First-principles data

[HISS] Cd7Se3Te4 (space group R3m, rhombohedral), in the Hg7Se3Te4 lattice: calculated band gap = 1.34 eV
[PET-OMat-S (machine-learned potential)] zircon-type LuPO4 (space group I41/amd): volume = 11.6 Å³ per atom; vs experimental value: volume = 11.44 Å³/atom (298 K, diffraction)
[DFT (r2SCAN)] ordered Sc2Hf0.5Ti0.5In3 (space group I4/mmm, tetragonal): formation energy = -0.46 eV per atom
[r2SCAN+rVV10] Cl2MoO2 (space group Cc, monoclinic): lowest optical phonon at the zone centre (negative if imaginary) = 54.93 cm⁻¹
[hybrid DFT (HSE06)] ScPt5Al2 (space group I4/mmm): volume = 15.0 Å³ per atom
[DFT (r2SCAN)] Pb3S3SeZn (space group R3m, rhombohedral), in the SnPb3S3Se lattice (remark: doubtful: a control may not isolate what it is meant to, or may not be quite as described; without LO-TO splitting): highest zone-center phonon = 231 cm⁻¹
[hybrid DFT (HSE06)] ordered Mg0.5Cd0.5Se0.5S0.5 (space group Pmm2, orthorhombic), -2.25% (001) biaxial strain: longest distance from Se to its first shell of neighbours = 2.804 Å, strain normal to the (001) plane = 1.772 %
[DFT-LDA] Cs2SnH6 (space group P-3m1): shear modulus (Hill average) = 13.29 GPa, Young's modulus (Hill average) = 33.28 GPa, elastic constant C11 = 45.98 GPa, elastic constant C12 = 16.69 GPa, elastic constant C13 = 13.65 GPa
[DFT (PBEsol)] BaCu3Ni2 (space group P6/mmm, hexagonal) (remark: without LO-TO splitting): highest zone-center phonon = 255 cm⁻¹
[DFT-LDA] Mo2PtNi (space group Pmmm) (remark: without LO-TO splitting): highest zone-center phonon = 267 cm⁻¹
[hybrid DFT (HSE06)] CaAuPdGe2 (space group I-4m2): volume = 19.7 Å³ per atom
[DFT-LDA] As2GeTe4 (space group R-3m, rhombohedral): calculated smallest direct gap = 0.262 eV
[hybrid DFT (HSE06)] Pd2PtSn (space group P4/mmm, tetragonal): density of states within about 0.2 eV of the Fermi level = 0.172 states/eV per atom, mean Fermi velocity = 3.539 10⁵ m/s, shear modulus (Hill average) = 68.56 GPa, Young's modulus (Hill average) = 182.9 GPa, elastic constant C11 = 252.4 GPa, elastic constant C12 = 164.6 GPa
[PET-OMat-S (machine-learned potential)] CaLaLuZn (space group I4/mmm, tetragonal): bulk modulus = 31 GPa
[DFT (PBEsol)] In2N4ScY (space group R3m, rhombohedral): elastic constant C13 = 96.61 GPa, elastic constant C33 = 342.7 GPa, elastic constant C44 = 93.81 GPa, Poisson's ratio (Hill average) = 0.254, longitudinal speed of sound in a polycrystal = 6.872 km/s, transverse speed of sound in a polycrystal = 3.945 km/s
[hybrid DFT (HSE06)] AuBaSbSr (space group F-43m, cubic): electron effective mass = 0.16 electron masses
[hybrid DFT (HSE06)] Cs2ThBr5I (space group I4mm), +0.8% uniaxial strain along [100]: calculated smallest direct gap = 4.853 eV, energy relative to the unstrained cell = 0.077 meV/atom, uniaxial stress, positive in tension = 0.059 GPa
[DFT (PBEsol)] Pt2CuZn5 (space group I4/mmm): formation energy = -0.35 eV per atom
[DFT (r2SCAN)] ordered Mg0.75Zn0.25S0.5Se0.5 (space group R3m, rhombohedral): static dielectric constant = 7.3
[TPSS] O2Sr (space group Cmcm, orthorhombic) (remark: doubtful: it includes the strain energy of another functional's geometry): formation energy = -1.92 eV per atom; vs experimental value: O2Sr (I4/mmm): formation enthalpy = -640 kJ/mol (298 K)
[EAM (force field)] TaTiW2 (space group Pm, monoclinic): bulk modulus = 202 GPa
[MACE-MPA-0+D3(BJ) (machine-learned potential)] AlCuTe2 (space group Pm, monoclinic), at 0.5 GPa: volume = 24.5 Å³ per atom
[MGGAC] Au2O4SiZn (space group I-4, tetragonal): density of states within about 0.2 eV of the Fermi level = 0.353 states/eV per atom
[HISS] Sc2Sn (space group P6_3/mmc, hexagonal): volume = 22.4 Å³ per atom
[r2SCAN+D3(BJ)-ATM] Rb3Sc3Se5Te (space group Cm, monoclinic): volume = 28.2 Å³ per atom
[DFT (r2SCAN)] Mo2Pt3Ni (space group P-6m2) (remark: doubtful: the cells may be in different spin or electronic states, so their differences needn't come from the stated change): density of states within about 0.2 eV of the Fermi level = 0.977 states/eV per atom
[rMS-RPBEl] Mo4Nb3W (space group P4/mmm, tetragonal): volume = 16.4 Å³ per atom
[DFT (PBEsol)] MgMoN2 (space group P6_3/mmc, hexagonal), under uniaxial strain of +1.6% in the [11-20] direction: energy relative to the unstrained cell = 3.549 meV/atom, uniaxial stress, positive in tension = 7.746 GPa
[HISS+SOC] AsCa2I2Mg2P (space group P2/m, monoclinic): hole mass (harmonic mean over directions) = 0.401 m_e
[hybrid DFT (HSE06)] Cr3Rh (space group Pm-3m, cubic): density of states within about 0.2 eV of the Fermi level = 0.850 states/eV per atom, mean Fermi velocity = 5.177 10⁵ m/s
[PET-MAD-S 1.6+D3(BJ) (machine-learned potential)] ordered Al0.5In0.25Ga0.25N (space group Amm2, orthorhombic): volume = 11.8 Å³ per atom
[AM05] In3GaP4 (space group R-3m): density of states within about 0.2 eV of the Fermi level = 0.527 states/eV per atom